Calculated properties

DFT-PBE predicts that AlNbO4 (P-4m2) (remark: doubtful) has a m_e* of 0.71 m_0.
PET-OMAD-S (machine-learned potential) predicts that zinc-blende GaSb (F-43m) has an isotropic shear modulus μ (Hill approximation) of 26.07 GPa, a VRH Young's modulus of 66.22 GPa, a C11 of 70.71 GPa, a C12 of 36.60 GPa, a C44 of 34.65 GPa and a Poisson's ratio (Voigt–Reuss–Hill average) of 0.270. When it is measured, the shear modulus is 34.2 GPa (isotropic average of measured elastic constants), the Young's modulus is 76 GPa (sphalerite), the C11 is 89.7 GPa (single crystal, 298 K, adiabatic), the C12 is 40.26 GPa (zincblende, 298 K), the C44 is 43.3 GPa (zincblende, single crystal) and the Poisson's ratio is 0.3 (sphalerite).
SCAN predicts that monoclinic HfZrN2 (C2, no. 5) (remark: doubtful: it includes the strain energy of another functional's geometry) has a ΔH_f of -1.99 eV per atom.
PBE+D3(BJ) gives monoclinic Hf3ZrS6Se2 (Pm, no. 6) a d_min(Zr–first shell) of 2.543 Å and a maximum distance from Zr to its first-shell neighbors of 2.685 Å.
PBE+D3(BJ) gives VSn2S6 (P-3m1) (-1% uniaxial strain along [11-20]) a density of states within about 0.2 eV of the Fermi energy of 0.271 states/eV per atom, a spin polarization around the Fermi energy of 86.51 %, a max. atomic spin moment m_s of 1.160 μ_B, an energy difference ΔE with respect to the unstrained lattice of 0.695 meV per atom and a σ (uniaxial, tension positive) of -1.157 GPa.
DFT-r2SCAN predicts that hexagonal Pd6GeSi2 (P-6, no. 174) (+1% strain applied along the [0001] axis) (remark: doubtful: the k-mesh, or the interpolation on it, may be too coarse) has a density of states within about 0.2 eV of the Fermi energy of 0.205 states/eV per atom.
r2SCAN+rVV10 gives θ-Ni2Si (pressure: 6 GPa) a density of states within about 0.2 eV of the Fermi energy of 0.531 states/eV per atom.
MACE-MPA-0 (machine-learned potential) gives orthorhombic In3Al2As5 (Imm2, no. 44) a V/N of 26.9 A^3/atom.
revTPSS predicts that orthorhombic Ag2IBr (Imm2, no. 44) (remark: doubtful: it includes the strain energy of another functional's geometry) has an E − E(P4/nmm ordering) of -0.833 meV per atom.
HSEsol predicts that monoclinic MgHg3O4 (Pm, no. 6) (remark: doubtful: the step to a band edge, which was taken from another method's bands, may not hold here) has a theoretical band-gap energy of 0.00 eV.
r2SCAN+rVV10 gives La2FeAlO6 (R-3) (remark: not the ground state) a max. atomic spin moment m_s of 3.934 μ_B.
DFT-r2SCAN gives an atomically thin sheet of CoBr2 (at the lattice parameters of CoCl2) a max. atomic spin moment m_s of 2.565 μ_B.
DFT-PBE gives wurtzite GaN (P63mc) (at 8 GPa) a theoretical direct band gap of 2.214 eV. As measured, GaN (P63mc) at ambient pressure has a band gap of 3.3 eV (0 K, direct).
optB86b-vdW gives hexagonal LaRu3Si2 (P6/mmm, no. 191) (ε_biax = +4.5% in the (0001) plane) a density of states within about 0.2 eV of the Fermi energy of 0.526 states/eV per atom, an energy difference ΔE with respect to the unstrained lattice of 11.76 meV per atom and an average in-plane stress (σ_xx + σ_yy)/2 (tensile > 0) of 0.979 GPa.
DFT-PBEsol gives trigonal In3Ga2AlP6 (P3m1, no. 156) (ε_biax = +1.2% in the (0001) plane) a V/N of 23.2 A^3/atom.
DFT-PBE gives tetragonal Pb2InSbO6 (P4/mmm, no. 123) a V/N of 14.7 A^3/atom.